DFT results

Formula, Space group, Case, Functional, Remark, Result, measured
CuMo8, I4/mmm, +1% uniaxial strain along [110], r2SCAN meta-GGA, -, avg. transverse strain εT -0.347 %, -
Fr₃Na₂AgSbP, R3m, -, PET-MAD-S 1.6 (machine-learned potential), -, average volume per atom 36.5 Å3/atom, -
CsAsS₃, Immm, -, GGA-PBEsol, -, formation enthalpy -0.50 eV atom⁻¹, -
TiB, Pnma, +4.5% uniaxial strain along [100], HSE06 hybrid DFT, -, average volume per atom 10.8 Å3/atom, unstrained TiB (Pnma): volume = 10.67 Å³/atom (diffraction)
BiO2, C2/c, -3% biaxial strain in the (100) plane, HSE06 hybrid DFT, -, theoretical band gap 2.66 eV, "unstrained BiO2 (monoclinic, C2/c): optical gap = 2.0 eV (powder, UV-Vis diffuse reflectance)"
BiHBrI, P3m1, -, vdW-DF-C09, -, theoretical band gap 0.52 eV, -
MnPd₂Al, P4/mmm, -, DFT-LDA, not the ground state, theoretical band gap 0.00 eV, -
TiIn₂AlO₆, R3, +1% biaxial strain in the (0001) plane, r2SCAN meta-GGA, -, average volume per atom 11.1 Å3/atom, -
CaMgSi₂P₄, I4̄, -, GGA-PBEsol, doubtful, conduction-band effective mass 0.29 m₀, -
C₄H₃N₃, Pc, -, HSE06+D3, doubtful, conduction-band effective mass 2.78 m₀, -
CuGa₂PSe₂, I4̄m2, -, HSE06 hybrid DFT, -, theoretical band gap 1.31 eV, -
CuAl3As2Te2, P-4m2, -, DFT-LDA, -, formation enthalpy -0.38 eV atom⁻¹, -
SrCa3Po4, Pm-3m, +0.5% biaxial strain in the (110) plane, GGA-PBEsol, -, average volume per atom 35.2 Å3/atom, -
Cu3CS4, I-42m, "+1% uniaxial strain along [001], other dimensions held", HISS, -, theoretical band gap 0.00 eV, -
Hf5Ru4Co, P4/mmm, -, r2SCAN meta-GGA, -, density of states within about 0.2 eV of the Fermi energy 0.367 states/eV per atom, -
Ag₂FeSe₂O₆, R3̄m, -, GGA-PBEsol, not the ground state, min. optical phonon freq. at Γ (imag. as negative) -82.96 1/cm, -
NpIr2Si2, P4/nmm, +0.75% uniaxial strain along [001], HSE06 hybrid DFT, not the ground state, density of states within about 0.2 eV of the Fermi energy 0.508 states/eV per atom; electron spin polarization in an energy window around EF 15.45 %; maximum site-projected spin moment 3.632 Bohr magnetons; strain energy per atom 0.624 meV/atom; applied uniaxial stress (σ > 0 for tension) 1.657 GPa, -
Sr₂LiAgIn₄Sn₂, Amm2, -, r2SCAN meta-GGA, -, average volume per atom 26.9 Å3/atom, -
LaTaN₂O, Fmmm, +1% biaxial strain in the (100) plane, r2SCAN meta-GGA, -, strain energy per atom 3.931 meV/atom; mean in-plane normal stress in the tension-positive convention 4.983 GPa, -
SrCu2GeSb2, P-3m1, +1% biaxial strain in the (0001) plane, GGA-PBEsol, -, average volume per atom 22.0 Å3/atom, -
HfZr2SiO8, Pmmn, -, HSE06 hybrid DFT, -, theoretical lowest direct band-gap energy E_dir 4.192 eV; median optical transition energy E_med 10.73 eV, -
CaO2, Pa-3, -, r2SCAN+D4, -, formation enthalpy -2.17 eV atom⁻¹, CaO2 (I4/mmm): formation enthalpy = -157.5 kcal/mol
KAg3CdC6N6, P312, +0.5% biaxial strain in the (0001) plane, HSE06 hybrid DFT, -, theoretical band gap 3.51 eV, -
SnS2, Fd-3m, +2.4% shear strain between [001] and [110], r2SCAN meta-GGA, -, theoretical band gap 1.46 eV, "unstrained SnS2 (2H, P-3m1): band gap = 2.2 eV (indirect)"